Simulation summary

zinc(II) selenide (ZnSe); PBEsol+SOC; atomic volume: 22.4 Å3/atom [measured: volume = 22.76 Å³/atom (diffraction)]
3C-carborundum (F-43m), uniaxial [110] strain of +0.8%; DFT (LDA); atomic volume: 10.3 Å3/atom [measured: unstrained SiC (F-43m): volume = 10.35 Å³/atom (diffraction)]
gallium(III) arsenide (GaAs); MS2; atomic volume: 22.5 Å3/atom [measured: volume = 22.59 Å³/atom (diffraction)]
Hg2ZnSe3 (P3m1); DFT-PBEsol; atomic volume: 26.7 Å3/atom
rock salt niobium(IV) carbide, 4 GPa; MEAM (force field); atomic volume: 11.7 Å3/atom [measured: NbC (Fm-3m) at ambient pressure: volume = 11.16 Å³/atom (diffraction)]
B4P3N (Cm); PET-OMAD-S (machine-learned potential); atomic volume: 10.1 Å3/atom
SnSi<sub>5</sub> (I-4m2); LAK; atomic volume: 22.8 Å3/atom
B<sub>2</sub>NP (P3m1), 3 GPa; PET-OMat-S (machine-learned potential); atomic volume: 8.7 Å3/atom
HgTe (F-43m); optB88-vdW; atomic volume: 37.7 Å3/atom [measured: volume = 33.50 Å³/atom (diffraction)]
indium(II) telluride-II, 3 GPa; DFT (LDA); atomic volume: 26.7 Å3/atom [measured: InTe (Fm-3m) at ambient pressure: volume = 29.22 Å³/atom (diffraction)]
defect chalcopyrite Al<sub>2</sub>HgS<sub>4</sub>; DFT-r2SCAN; atomic volume: 22.9 Å3/atom [measured: volume = 22.07 Å³/atom (diffraction)]
cadmium metaarsenate (CdAs<sub>2</sub>O<sub>6</sub>) (P-31m), 1.5 GPa; PET-OMat-S (machine-learned potential); atomic volume: 11.5 Å3/atom [measured: CdAs2O6 (P-31m) at ambient pressure: volume = 10.91 Å³/atom (293 K, diffraction)]
argutite (germanium oxide), +0.5% (001) biaxial strain; DFT-PBEsol; atomic volume: 9.5 Å3/atom [measured: unstrained GeO2 (P42/mnm): volume = 9.20 Å³/atom (diffraction)]
hcp rhenium (P6<sub>3</sub>/mmc); DFT-PBEsol; atomic volume: 14.6 Å3/atom [measured: volume = 14.71 Å³/atom (diffraction)]
rock-salt SrS (Fm-3m), at 8 GPa; DFT-r2SCAN; atomic volume: 24.6 Å3/atom [measured: SrS (Fm-3m) at ambient pressure: volume = 27.26 Å³/atom (diffraction)]
zinc-blende InP (F-43m), -1% biaxial strain in the (111) plane; DFT-r2SCAN; atomic volume: 25.3 Å3/atom [measured: unstrained InP (F-43m): volume = 25.03 Å³/atom (diffraction)]